We ran PET-MAD-S 1.6 (machine-learned potential) on orthorhombic LiCaAlP₂ (space group Pmmm) and found that its lowest Γ-point phonon frequency excluding acoustic modes (imaginary reported as negative) is 61.34 cm^-1. We ran WC on trigonal TaNbC₂ (space group P3m1) (in the TaNbN₂ lattice) and found that its average DOS within approximately ±0.4 eV of the Fermi level is 0.658 states/eV per atom. When α-Sn (space group Fd3̄m) is calculated with PBEsol, the cell volume per atom is 35 Å³ per atom. In experiments on it, the volume is 34.19 Å³/atom (diffraction). When MgZn5S6 (space group R3) is calculated with HSE06@PBE, the calculated lowest direct bandgap is 3.562 eV. We ran PBE on trigonal ScInN₂ (space group P3m1) (remark: doubtful) and found that its direction-averaged hole mass m_h (harmonic mean) is 0.545 m_e. We ran PBE+D3(BJ) on tetragonal Al₄AsSb₃ (space group I4̄2m) ((001) in-plane biaxial strain of +2.4%) and found that its direction-averaged hole mass m_h (harmonic mean) is 0.167 m_e. We ran PBEsol on monoclinic In₅N₂As₃ (space group C2) ((001) in-plane biaxial strain of -1.5%) and found that its strain-induced change in total energy is 3.707 meV/atom and its average of the two in-plane principal stresses (tension taken as positive) is -1.794 GPa. When Fe3GaC (space group Pm-3m) is calculated with PET-OMat-S (machine-learned potential) (remark: without LO-TO splitting), the top zone-centre optical mode is 666 cm^-1. When trigonal Cd₃ZnS₃Se (space group P3m1) is calculated with r²SCAN, the calculated lowest direct bandgap is 1.230 eV. We ran EAM (force field) on orthorhombic Fe₇Pt (space group Cmmm) (remark: without LO-TO splitting) and found that its top zone-centre optical mode is 326 cm^-1. When monoclinic Se (space group C2/m) is calculated with LDA (remark: doubtful), the average DOS within approximately ±0.2 eV of the Fermi level is 0.179 states/eV per atom. When Hg2Zn6S7Se (space group P3m1) (+1% biaxial strain in the (11-20) plane) is calculated with HSE06@PBE, the calculated lowest direct bandgap is 1.588 eV. We ran r²SCAN on In3GaP4 (space group R3m) and found that its calculated E_gap is 0.9 eV. In the lab, In0.75Ga0.25P (P63mc) shows a band gap of 1.6 eV (nanostructure, 10 K, photoluminescence assigned to band-to-band emission). When InGa2AlP4 (space group Cm) is calculated with LAK (remark: doubtful: it includes the strain energy of another functional's geometry), the formation enthalpy is -0.5 eV per atom. When Si3C2Ge (space group Imm2) (-1.5% biaxial strain in the (001) plane) is calculated with PBEsol, the calculated E_gap is 0.0 eV. When orthorhombic Ag₂Ca₂SbAs (space group Pmm2) is calculated with revTPSS, the average DOS within approximately ±0.2 eV of the Fermi level is 0.326 states/eV per atom. We ran PBEsol on orthorhombic In₃GaNAs₃ (space group Pmm2) and found that its bulk modulus is 70 GPa. We ran MACE-MPA-0 (machine-learned potential) on cinnabar HgTe (space group P3121) (at 2 GPa) and found that its cell volume per atom is 31 Å³ per atom. In experiments on HgTe (F-43m) at ambient pressure, the volume is 33.85 Å³/atom (diffraction). When Zr2TiN3 (space group P21/m) (+2% biaxial strain in the (010) plane) is calculated with PBEsol, the cell volume per atom is 11 Å³ per atom. We ran r²SCAN on orthorhombic TiMo (space group Cmmm) (remark: doubtful: it includes the strain energy of another functional's geometry) and found that its formation enthalpy is 0.0 eV per atom. When monoclinic In₂Ga₃P₅ (space group C2) is calculated with PBE (remark: without LO-TO splitting), the top zone-centre optical mode is 355 cm^-1. We ran r²SCAN on tetragonal Nb₂CN (space group P4/mmm) and found that its relative energy vs. P4/nmm ordering is -0.318 meV/atom. When trigonal CdZnTe₂ (space group P3m1) (external pressure of 1.5 GPa) is calculated with PBEsol, the cell volume per atom is 30 Å³ per atom. When tetragonal Al₅As₂Sb₃ (space group I4̄m2) is calculated with HSE06, the calculated E_gap is 1.5 eV. We ran HSE06@PBE on monoclinic SnPbCd₂Zn₄Te₈ (space group Pm) ((010) in-plane biaxial strain of +2.4%) and found that its calculated E_gap is 1.4 eV. When monoclinic AuCu₃Sn₄ (space group P2/m) (+3% [100] uniaxial strain) is calculated with SevenNet-l3i5 (machine-learned potential), the cell volume per atom is 21 Å³ per atom. When orthorhombic In₂AlN₂As (space group Imm2) is calculated with PBEsol (remark: without LO-TO splitting), the top zone-centre optical mode is 662 cm^-1. When orthorhombic MgSb₂O₆ (space group Cmmm) is calculated with r²SCAN (remark: doubtful), the calculated E_gap is 1.1 eV. In experiments on MgSb2O6 (P42/mnm), the band gap is 4.05 eV (powder, UV-vis diffuse reflectance). When half-Heusler YPtSb is calculated with HSE06, the calculated lowest direct bandgap is 0.784 eV. Measurements on it find a band gap of 0.16 eV (high-temperature resistivity). When orthorhombic MnFeNi (space group Imm2) ((001) in-plane biaxial strain of +1.2%) is calculated with vdW-DF-cx (remark: doubtful: the average over energy may be far from the value at the Fermi level itself, and can even change the other way), the average DOS within approximately ±0.2 eV of the Fermi level is 1.466 states/eV per atom. When a sheet of MoSeTe is calculated with PBE (remark: doubtful), the VBM depth below vacuum is 4.8 eV. When WTaGeSi3 (space group P4mm) (+6.75% shear strain between [100] and [001]) is calculated with PET-OMat-S (machine-learned potential), the strain-induced change in total energy is 33.02 meV/atom and the shear stress σ_s is 10.70 GPa.